Computed values

Within r2SCAN, SnIn$_2$Li$_3$ (space group #164) is found to have a volume of 19.5 Å³/atom.
In experiments on TiO (Fm-3m), the volume is 9.89 Å³/atom (diffraction). Within r2SCAN, titanium(II) oxide (TiO) (space group #225) is found to have a volume of 9.9 Å³/atom.
Mg$_4$BaP (space group #63) was studied in r2SCAN, where its volume equals 24.5 Å³/atom.
Within r2SCAN, Th4Si3 (space group I-43d) is found to have a volume of 26.3 Å³/atom.
W$_2$CuDyO$_8$ (space group #2) was studied in r2SCAN, where its volume equals 12.8 Å³/atom.
Experiment gives KCu3Te2 (C2/m) a volume of 23.66 Å³/atom (diffraction). KCu3Te2 (space group C2/m) was studied in r2SCAN, where its volume equals 23.4 Å³/atom.
Pb$_2$SeBr$_2$ (space group #62) was studied in r2SCAN+rVV10, where its volume equals 30.5 Å³/atom.
Cu$_3$AsSe$_4$ (space group #121) was studied in r2SCAN, where its volume equals 21.4 Å³/atom.
When OsO2 (P42/mnm) is measured, the volume is 10.75 Å³/atom (diffraction). Within rev-vdW-DF2, rutile osmium(IV) oxide is found to have a volume of 10.7 Å³/atom.
Bi2HgSnF5 (space group P-1) was studied in r2SCAN, where its volume equals 20.1 Å³/atom.
Within r2SCAN, CoSCl8 (space group P1) is found to have a volume of 25.7 Å³/atom.
Within r2SCAN+rVV10, PdTe$_5$Se$_3$ (space group #156) is found to have a volume of 27.1 Å³/atom.
TiZnK$_2$Se$_4$ (space group #82) was studied in r2SCAN+rVV10, where its volume equals 29.1 Å³/atom.
Within PBEsol, TaBeNaO$_4$ (space group #62) is found to have a volume of 11.9 Å³/atom.
In the lab, AlBO3 (R-3c) shows a volume of 7.91 Å³/atom (diffraction). Within r2SCAN+rVV10, calcite-type aluminium orthoborate is found to have a volume of 7.8 Å³/atom.
GaInS$_3$ (space group #160) was studied in r2SCAN+rVV10, where its volume equals 21.9 Å³/atom.